Simulation summary

SOGGA run on Hf2 Os1 Si2 (C2/m, no. 12) finished: calculated band gap Eg = 0.0 eV
r²SCAN+D3(BJ) run on bromoform (CHBr3) (P63) finished: effective mass of electrons = 1.42 m₀
MACE-MPA-0 (machine-learned potential) run on Hf2 N4 V1 Zr1 (Pmmm, no. 47), at 9 GPa finished: volume per atom = 11 Å³ per atom
DFT-HSE06 run on N5 O1 V6 (I4/mmm, no. 139), on the lattice of Nb6ON5 finished: net magnetization = 0.8 Bohr magnetons per atom
rMS-RPBEl run on Hf3 Mn1 Pd12 (P4/mmm, no. 123) finished: net magnetization = 0.3 Bohr magnetons per atom
DFT-HSE06 run on Re1 Se4 Sn1 (C2/m, no. 12) (remark: doubtful: it includes the strain energy of another functional's geometry) finished: E_f = -0.2 eV per atom
DFT-HSE06 run on UPSe (P4/nmm), +1.6% uniaxial strain along [001] finished: volume per atom = 21 Å³ per atom; vs experimental value: unstrained UPSe (P4/nmm): volume = 21.30 Å³/atom (diffraction)
DFT-r2SCAN run on MgNi4Ga3 (R-3m) finished: electronic DOS in a window of about ±0.2 eV centered on the Fermi energy = 0.421 states/eV per atom
DD-RSH-CAM run on carbon ditelluride (Pnma, no. 62) finished: calculated band gap Eg = 2.0 eV
WC run on Cd1 Cu2 Se2 Si1 Te2 (C2, no. 5) finished: volume per atom = 25 Å³ per atom
DFT-PBEsol run on PbRuO3 (Pnma), at 8 GPa (remark: doubtful: the cell's symmetry or starting geometry may have kept it from a lower structure) finished: unit-cell parameter a = 5.452 angstrom, b lattice parameter = 7.632 angstrom, lattice parameter c = 5.578 angstrom, minimum distance from Pb to its nearest neighbors = 2.423 angstrom, longest center-to-vertex distance in the Pb coordination polyhedron = 2.483 angstrom
DFT-PBEsol run on ordered CdSe₀.₂Te₀.₈ (I-4m2, no. 119) finished: E_f = -0.4 eV per atom
evGW@r²SCAN run on ordered Cd₀.₅Zn₀.₅Se₀.₈₇₅Te₀.₁₂₅ (Pmm2, no. 25), +1.5% shear strain between [001] and [100] finished: calculated band gap Eg = 1.7 eV
DFT-HSE06 run on Pb2ZrTiN4 (P4mm), on the lattice of Ba2ZrTiN4 finished: effective mass of electrons = 0.28 m₀
HISS run on urea phase I (CH₄N₂O), at 3 GPa finished: effective mass of electrons = 0.79 m₀
Stillinger-Weber (force field) run on ordered HgSe₀.₂Te₀.₈ (I-4m2, no. 119) finished: volume per atom = 33 Å³ per atom
rev-vdW-DF2 run on FeGe6Se3Te4 (R3m) finished: E_f = -0.1 eV per atom
r²SCAN+D3(BJ) run on W3MoSe6Te2 (Pmm2) finished: E_f = -0.5 eV per atom
BEEF-vdW run on Fe1 Ni4 Rh1 (Amm2, no. 38), +2% biaxial strain in the (001) plane, other dimensions held finished: net magnetization = 1.1 Bohr magnetons per atom
optB88-vdW run on ordered Hg₀.₅Cd₀.₅S₀.₅Te₀.₅ (R3m, no. 160) finished: bulk elastic modulus = 41 GPa
PET-OMAD-S (machine-learned potential) run on ordered Cd₀.₂₅Hg₀.₇₅S₀.₅Te₀.₂₅Se₀.₂₅ (Imm2, no. 44), Imm2 order with 50% unlike pairs finished: E_f = -0.2 eV per atom
EAM (force field) run on Co1 Cu5 (C2/m, no. 12) finished: lowest zone-centre optic mode frequency (negative when imaginary) = 110.0 1/cm
DFT-PBEsol run on Ni5Si (Pmmn), no spin finished: electronic DOS in a window of about ±0.4 eV centered on the Fermi energy = 1.251 states/eV per atom, ΔE relative to the ferromagnetic (FM) start = 0.10 meV per Ni atom
DFT-r2SCAN run on As1 Cu3 S2 Se2 (Fmm2, no. 42) finished: volume per atom = 20 Å³ per atom
HISS run on AgCuCd4 (C2/m) finished: electronic DOS in a window of about ±0.2 eV centered on the Fermi energy = 0.186 states/eV per atom
DFT-r2SCAN run on Be1 Ge2 Mg1 P4 (I-4, no. 82) finished: ρ = 3.189 g/cm3, ⟨dNN⟩ = 2.281 angstrom, unit-cell parameter a = 5.424 angstrom, lattice parameter c = 10.71 angstrom, mean bond length between the Mg site and its 4 nearest neighbours = 2.471 angstrom
DFT-r2SCAN run on CoAsO4 (C2/m) finished: calculated lowest direct bandgap = 1.965 eV
PET-OMat-S (machine-learned potential) run on Co2 Ni1 Pd1 (P2₁/m, no. 11) (remark: without LO-TO splitting) finished: top zone-centre optical mode = 259 1/cm
BEEF-vdW run on W2Mo2S5Te3 (P3m1), -2.4% uniaxial strain along [11-20], other dimensions held finished: calculated lowest direct bandgap = 0.576 eV
r²SCAN+D3(BJ) run on C₆H₁₂S₂ (P-1, no. 2) (remark: doubtful) finished: effective mass of electrons = 4.28 m₀
DFT-r2SCAN run on Pb4Hf3O10 (I4/mmm) finished: calculated band gap Eg = 2.6 eV
DFT-PBEsol run on silica (Ama2, no. 40), at 4 GPa finished: calculated band gap Eg = 5.9 eV; vs experimental value: SiO2 (quartz, P3121) at ambient pressure: band gap = 9.0 eV (approximate)